Calculated properties

Formula & Space group & Functional & Result & expt. \\
\hline
YIrAl4Ge2 & R-3m & r²SCAN & real part of the dielectric constant at a wavelength of 633 nm 10; imaginary part of the dielectric function at 633 nm 30 & - \\
NbBeSi & Pnma & r²SCAN & real part of the dielectric constant at a wavelength of 633 nm 3.8; imaginary part of the dielectric function at 633 nm 20 & - \\
LaRu4Sb12 & Im-3 & r²SCAN & unscreened Drude plasma energy 1.78 eV; lowest plasmon energy ħω_pl 16.20 eV; percentage of solar radiation absorbed by an opaque slab 51 %; visible light transmittance of a 10 nm film 17 %; mean imaginary dielectric constant ε₂ due to interband transitions at wavelengths of 800 to 2500 nm 8.4 & - \\
LaEuBr4 & C2/c & r²SCAN+rVV10 & atomic volume 31.0 Å³ per atom & - \\
NiO2 & P63/mmc & r²SCAN+U+rVV10 & Ni 3d PDOS per atom integrated over occupied states 7.9; barycentre of the filled part of the Ni 3d band referenced to the valence band edge Ev -3.51 eV; O 2p PDOS per atom integrated over occupied states 4.7; barycentre of the filled part of the O 2p band referenced to the valence band edge Ev -2.89 eV & - \\
MnS2 & P21/c & r²SCAN & atomic volume 13.5 Å³ per atom & MnS2 (Pa-3): volume = 18.76 Å³/atom (diffraction) \\
Mg3InGaO6 & R3m & r²SCAN & valence-band separation Ev1 − Ev2 0.00 eV & - \\
MnNi4Sn & C2/m & r²SCAN & volume scaling exponent of the magnetic moment 0.91; bulk modulus 166 GPa & - \\